PBEsol predicts that chalcopyrite CuBSe2 (I-42d) (remark: without LO-TO splitting) has an ω_max(Γ) of 583 cm^-1.
HSE06 gives TlNa₂KBrCl₃ (#6) (+1.5% (001) biaxial strain) (remark: without LO-TO splitting) an ω_max(Γ) of 160 cm^-1.
r2SCAN predicts that GaGd₃O (#115) has a magnetic moment of 0.0 μB/atom.
HSE12s predicts that rhombohedral Sb (+1.5% (101̄0) biaxial strain) has an average volume per atom of 32 Å³/atom. Experimentally, unstrained Sb (R-3m) has a volume of 30.21 Å³/atom (299 K, diffraction).
r2SCAN+rVV10 predicts that Si₃P₄ (#227) has a calculated VBM–CBM gap of 0.0 eV.
RPA@r2SCAN predicts that CuRuNb (#107) has a heat of formation of -0.1 eV/atom.
SevenNet-0 (machine-learned potential) gives Ti₆N₂O (#162) a C44 of 24.25 GPa, a Poisson's ratio from the Hill-averaged bulk and shear moduli of 0.344, a polycrystalline longitudinal sound velocity of 6.495 km/s, an isotropic aggregate VS of 3.165 km/s and a Debye temperature from elastic constants of 459.2 K.
WC predicts that CaO (#186) has a calculated minimum direct band gap of 3.699 eV. As measured, CaO (NaCl structure, Fm-3m) has a smallest direct gap of 6.88 eV (2 K, at X).
GLLB-SC predicts that ZnMg₅TeS₂Se₃ (#1) has an electron effective mass of 0.25 m0.
LDA predicts that K2MnCl4Br2 (I4/mmm) has a lowest q = 0 optical phonon frequency ν_opt (minus sign if imaginary) of -27.89 cm^-1.
r2SCAN+SOC predicts that In₅AgY (#123) has a density of states N(E) averaged over approximately EF ± 0.2 eV of 0.408 states/eV per atom.
HSE06 gives La₄Se₅S (#6) an average distance from the La site to its 6 nearest neighbors of 3.034 angstrom.
PET-OMat-S (machine-learned potential) predicts that InZnAsSe (#160) has an average volume per atom of 27 Å³/atom.
r2SCAN+SOC predicts that Ga4AsBi3 (R3m) has a density of states N(E) averaged over approximately EF ± 0.2 eV of 0.072 states/eV per atom.
HSE06 predicts that Al₃Cu₄Ti (#123) (remark: without LO-TO splitting) has an ω_max(Γ) of 325 cm^-1.
SevenNet-0 (machine-learned potential) predicts that theta-Al2O3 (C2/m) (-1% uniaxial strain along [010]) has an average volume per atom of 10 Å³/atom. In the lab, unstrained Al2O3 (C2/m) shows a volume of 9.37 Å³/atom (diffraction).